Task: estimate the rVV10 result for tetragonal BaMoO₄.
Answer: volume 16.9 Å3/atom
In the lab, it shows a volume of 16.67 Å³/atom (298 K, diffraction).

Q: What does DFT (r2SCAN) give for BGO (Bi₄Ge₃O₁₂)?
A: The static k value is 15.5.
Measurements on Bi4Ge3O12 (I-43d) find a static permittivity of 16 (eulytine, single crystal).

Q: What does revPBE give for Sc₂Co [I4/mcm]?
A: The lattice parameter a is 6.352 angstrom and the lattice parameter c is 5.676 angstrom.
Experiment gives it a = 6.377, c = 5.618 Å (diffraction).

Task: estimate the QSGW result for rhombohedral Sb2Te3 [R-3m] (on the r2SCAN+rVV10 structure).
Answer: calculated Eg^dir 0.49 eV

Task: estimate the BLYP result for rock-salt NaCl [Fm-3m].
Answer: electronic part of the relative permittivity (εel) 2.43
When it is measured, the electronic permittivity is 2.25 (cubic).

Q: What does MS2 give for K [Im-3m]?
A: The lattice parameter a is 5.292 angstrom.
When it is measured, a = 5.34 Å (bcc, 298 K).

Q: What does revTPSS give for Y-124 (Ba₂YCu₄O₈)?
A: The rigidity modulus μ of the isotropic aggregate is 50.7 GPa, the tensile modulus (isotropic) is 134 GPa, the isotropic Poisson ratio ν is 0.321, the elastic stiffness c11 is 281 GPa, the elastic stiffness c12 is 83.2 GPa and the elastic stiffness c13 is 112 GPa.

Task: estimate the DFT (r2SCAN) result for Cs₂Hg₃I₈ [Cm].
Answer: volume 48.4 Å3/atom
In experiments on it, the volume is 45.23 Å³/atom (294 K, diffraction).